Calculated properties

Crystal, Symmetry, System, measured, Theory, Remark, Result
AlLa₂ScO₆, #146, -, -, SevenNet-l3i5 (machine-learned potential), -, ΔHf -3.19 eV per atom
TiZrBa₂O₆, #38, +3.38% shear strain between [010] and [100], "unstrained TiZrBa2O6 (alloy, Pm-3m): band gap = 3.3 eV (diffuse reflectance)", HSE06, -, calculated electronic band gap 4.18 eV
Al₂Ru₄NbTi, #25, -, -, PBEsol, -, density of electronic states g(E) within roughly 0.2 eV on either side of the Fermi level 0.710 states/eV per atom
In₃Au₂Cu, #156, -, -, RPBE, doubtful: it includes the strain energy of another functional's geometry, ΔHf 0.05 eV per atom